DFT results

Experimentally, Ni3S2 (R32) has a volume of 13.60 Å³/atom (diffraction). We ran PET-OMat-S (machine-learned potential) on rhombohedral nickel subsulphide and found that its average volume per atom is 13 Å3/atom. We ran MACE-MPA-0 (machine-learned potential) on tetragonal Sr2MoRuO6 (I4/m) and found that its frequency of the lowest Γ-point optical mode (negative values denote imaginary frequencies) is -42.32 cm^-1. We ran PBEsol on the trigonal ordered Sc<sub>0.5</sub>Ga<sub>0.5</sub>N(11-20) surface (P3m1) (8.4 Å film) and found that its IP is 4.4 eV. We ran PW91 on a Sn substitutional on Al (next to 2 P and 2 Sb) in orthorhombic In<sub>2</sub>Al<sub>2</sub>AsPSb<sub>2</sub> (Pmm2) (25% Sn) (remark: doubtful) and found that its net magnetic moment of the simulation cell (spin only) is 0.396 Bohr magnetons and its maximum atom-resolved spin moment is 0.048 Bohr magnetons.